Simulation summary

* MnFeGe4 (I422), +2% biaxial strain in the (100) plane, other dimensions held: GGA-PBEsol average nearest-neighbor distance ⟨d_NN⟩ 2.530 Å, shortest Ge–neighbor distance in the first coordination shell 2.545 Å, maximum distance from Ge to its first-shell neighbors 3.178 Å
* tetragonal NbWO4 (I-4m2): GGA-PBEsol DOS within ~0.2 eV of E_F 0.234 states/eV per atom, VRH shear modulus G 111.8 GPa, Young's modulus (Voigt–Reuss–Hill average) 286.8 GPa, elastic stiffness c11 751.8 GPa, elastic stiffness c12 97.96 GPa, elastic stiffness c13 35.67 GPa
* orthorhombic Al6P5As (C222): PET-OMat-S (machine-learned potential) θ_D^el 506.2 K
* hexagonal ZnPbS2 (P-6m2): rev-vdW-DF2 formation energy from the elements -0.51 eV atom⁻¹
* Ba2TiSnO6 (P4/mmm): GGA-PBEsol cell volume per atom 13.4 A^3/atom
* trigonal Sn3SSe2 (P-3m1), pressurized to 3 GPa: MACE-MPA-0 (machine-learned potential) cell volume per atom 25.4 A^3/atom
* cubic PtFe (Pm-3m): GGA-PBEsol (remark: not the ground state) formation energy from the elements -0.01 eV atom⁻¹ [lab value: PtFe (P4/mmm): formation enthalpy = -45.9 kJ/mol (give or take 0.02)]
* orthorhombic Li5PS4Cl2 (Amm2), -1% (001) biaxial strain: GGA-PBE cell volume per atom 18.8 A^3/atom
* monoclinic ordered Sn0.5Ge0.5Sb4S7 (P2/m): DFT-LDA cell volume per atom 22.4 A^3/atom
* rock-salt lead(II) telluride (Fm-3m), -0.5% (001) biaxial strain: GGA-PBEsol energy relative to the unstrained structure 0.711 meV atom⁻¹, mean biaxial stress (tension positive) -0.674 GPa
* rhombohedral ordered In0.5AlGa0.5S3 (R3): revPBE (remark: doubtful) m_e* 0.17 m_0
* tetragonal ZrSiO4 (zirconium orthosilicate) (I4_1/amd): PW91 (remark: doubtful) m_e* 3.04 m_0